With r2SCAN+rVV10, we obtain for Bi8Se9 (R-3m) an energy of formation of -0.38 eV per atom. As measured, Bi8Se9 (R-3m) has a formation enthalpy of -500 kJ/mol (powder, 298 K, EMF of concentration cells).

With hybrid DFT (HSE06), we obtain for Rb2LiAlH6 (P-3m1) a theoretical band gap of 3.55 eV.

Calculations on Tl2CeCl6 (Fm-3m) with hybrid DFT (HSE06) yield a theoretical least direct gap of 3.26 eV.

With r2SCAN+rVV10, we obtain for Ag3BO3 (R-3c) a density of 6.86 g/cm³, an energy above competing phases of 6 meV/atom and a cohesive energy of 4.52 eV/atom.